{"compound": "Ti₄GaB₆", "space_group": "P6̄m2", "method": "r²SCAN", "magnetic moment [μB per atom]": 0.00}
{"compound": "LaAlGeS₅", "space_group": "P2₁/c", "method": "r2SCAN+rVV10", "formation energy [eV per atom]": -1.33}
{"compound": "Ba₈Sc₂Cr₄Hf₅Ge₂V₂O₂₀", "space_group": "P4/mmm", "method": "r²SCAN", "bulk modulus [GPa]": 121}
{"compound": "Ti₄CoIr", "space_group": "I4₁md", "method": "r²SCAN", "volume [Å³ per atom]": 15.4}
{"compound": "InAlSn", "space_group": "P2", "method": "r²SCAN", "density [g/cm³]": 5.45, "cohesive energy [eV/atom]": 3.03, "states at Fermi level [per eV per atom]": 0.33}
{"compound": "Cr₂NbO₆", "space_group": "P2₁", "method": "r2SCAN+U", "density [g/cm³]": 5.09, "energy above competing phases [meV/atom]": 11, "states at Fermi level [per eV per atom]": 0.25}
{"compound": "Mn₃P", "space_group": "I4/mmm", "method": "r²SCAN", "magnetic moment [μB per atom]": 0.34}
{"compound": "ordered Cs₀.₅Na₁.₅S₅(010) slab", "space_group": "P2₁/c", "method": "r²SCAN", "ionization energy [eV]": 4.66}
{"compound": "AuAl₂TiS₅", "space_group": "P2₁/m", "method": "r2SCAN+rVV10", "magnetic moment [μB per atom]": 0.00}
{"compound": "V₂NiCu", "space_group": "P2₁/m", "method": "r²SCAN", "density [g/cm³]": 7.67, "energy above competing phases [meV/atom]": 39, "cohesive energy [eV/atom]": 4.57, "states at Fermi level [per eV per atom]": 0.77}
{"compound": "BaIr₄B₄", "space_group": "C2/m", "method": "the learned potential PET-MAD, at its own relaxed structure and not DFT's", "volume in a learned potential, at its own relaxed structure [Å³ per atom]": 14.67, "formation energy in a learned potential, at its own relaxed structures [eV per atom]": -0.441, "energy above rivals in a learned potential, at its own relaxed structures [meV per atom]": 80}
{"compound": "InVO3", "space_group": "P2/c", "method": "r2SCAN+U", "formation energy [eV per atom]": -2.19}
{"compound": "Ni₇B", "space_group": "C2/m", "method": "r²SCAN", "remark": "the magnetic order is undecided", "largest atomic moment [μB]": 0.83, "magnetisation [T]": 0.45, "size of the spin polarisation at Fermi level [%]": 54, "lead of parallel spins over the best other order [meV per magnetic atom]": 0.0}
{"compound": "CF₄", "space_group": "C2/c", "method": "r2SCAN+rVV10", "volume [Å³ per atom]": 11.8, "experiment": "volume 13.28 Å³/atom (diffraction)"}
{"compound": "ZnSn₂Sb₂(001) slab", "space_group": "Imma", "method": "r2SCAN+rVV10", "surface energy [J/m²]": 0.54}
{"compound": "ScMgNi₅", "space_group": "P4/nmm", "method": "r²SCAN", "remark": "the magnetic order is undecided", "magnetic moment [μB per atom]": 0.00}